Calculated properties

When the (010) surface of La4CoCl5 in C2/m (8.7 Å film) is calculated with r²SCAN, the E$_{vac}$ − E$_{VBM}$ is 2.29 eV.

We ran HSE on a neutral Ga antisite on the Ge site (GaGe) (site 3 of 3) in La$_{2}$Cu$_{3}$GaGe$_{4}$ in P$\bar{4}$m2 (30-atom cell) and found that its electronic DOS in a window of about ±0.4 eV centered on the Fermi energy is 0.218 states/eV per atom.

When a neutral Sc-on-Al antisite (next to 2 Al, 4 Fe and 6 Sc) in ScFeAl in Amm2 (36-atom cell, from the pure elements) is calculated with r²SCAN, the energy of formation is 1.68 eV.

When a Zn-on-Hg substitution (ZnHg) in stannite Cu$_{2}$HgGeTe$_{4}$ (1 in 4) is calculated with r2SCAN+rVV10, the substitutional energy is -0.59 eV.

We ran GGA-PBEsol on Ca$_{3}$Mg$_{4}$Y$_{2}$ in P$\bar{3}$m1 and found that its lowest zone-centre optic mode frequency (negative when imaginary) is 73.98 cm-1.

We ran PBEsol+DMFT on the (100) surface of Co$_{2}$Ni in I4/mmm (6.1 Å film) and found that its largest persistent d-electron local moment in the paramagnet is 1.457 μ_B, its max. d-shell μ$_{inst}$ is 1.823 μ_B and its ratio of the quasiparticle effective mass to the band mass is 3.299.

When CrAuF$_{6}$ in R$\bar{3}$ is calculated with PBEsol+U, the maximum spin magnetic moment on a single atom is 2.569 μ_B.

When the (110) surface of Pd4In3Al in P4/mmm (11.1 Å film) is calculated with HSE, the work function is 4.58 eV.

When a Na-on-Cu substitution (NaCu) in stannite Cu$_{2}$ZnGeSe$_{4}$ (1 in 8) is calculated with vdW-DF3-opt2 (remark: doubtful: it includes the strain energy of another functional's geometry), the substitutional energy is -0.86 eV.

When a neutral K vacancy (11-fold site) in K7NbAs4 in Pmn21 (24-atom cell) is calculated with r²SCAN, the total magnetic moment per cell is 1 μ_B and the maximum spin magnetic moment on a single atom is 0.108 μ_B.

When MnCo$_{3}$ in P$\bar{6}$m2 is calculated with PET-OMat-S (machine-learned potential) (remark: without LO-TO splitting), the highest Γ-point phonon frequency is 262 cm-1.

When Zn substituting for Ga in La6AuGa in C2/m (1 in 4) is calculated with HSE (remark: doubtful: the cells may differ in a second way, such as a distortion that only some of them made, so their differences needn't come from the stated change), the electronic DOS in a window of about ±0.4 eV centered on the Fermi energy is 1.005 states/eV per atom.

When the (100) surface of CoZnSn in Ama2 (10.3 Å film) is calculated with GGA-PBEsol, the surface energy σ is 1.27 J/m2.

When Zr2S3Se in Pmn21 is calculated with rVV10, the bulk modulus B$_{0}$ is 37 GPa.

We ran HSE on a neutral Te-site vacancy (VTe) in ordered Mg$_{0.5}$Zn$_{0.5}$Se$_{0.5}$Te$_{0.5}$ in R3m (28-atom cell, from the pure elements) (remark: doubtful: it includes the strain energy of another functional's geometry) and found that its energy of formation is 2.77 eV.

When the (100) surface of W2CoPt in I4/mmm (5.6 Å film) is calculated with GGA-PBEsol, the surface energy σ is 3.46 J/m2.

When ScInAlN3 in P2/m is calculated with rMS-RPBEl, the calculated largest E$_{g}$ near the Fermi energy is 1.462 eV and the calculated E$_{LUMO}$ − E$_{HOMO}$ is 1.462 eV.

When a neutral Se-site vacancy (VSe) in a sheet of Mg$_{2}$SeI$_{2}$ (35-atom cell) is calculated with r²SCAN, the E$_{vac}$ − E$_{VBM}$ is 4.82 eV.

Measurements on bulk MnS2 (Pa-3) find a band gap of 2.0 eV (approximate value quoted from Zhou et al.). We ran HSE on a two-dimensional (2D) nanosheet of MnS$_{2}$ in P$\bar{3}$m1 (3 layers) (remark: doubtful) and found that its calculated band gap is 0.33 eV.

When PdRuF$_{6}$ in R$\bar{3}$ is calculated with GGA-PBEsol (remark: doubtful), the total magnetic moment per atom is 0.00 μB/atom.

We ran r²SCAN on a neutral Cu interstitial in KAs4O6Br in P6/mmm (36-atom cell, from the pure elements) and found that its energy of formation is 2.64 eV.

When TiMnCrO6 in P312 is calculated with HSE (remark: not the ground state), the maximum spin magnetic moment on a single atom is 2.909 μ_B.

When Zn substituting for Al in LaYGaAl in F-43m (1 in 16) is calculated with HSE, the substitutional energy is 0.02 eV.

We ran HSE on a Sc-on-W substitution (ScW) in WO$_{2}$ in Fm$\bar{3}$m (1 in 8) and found that its substitutional energy is -8.48 eV.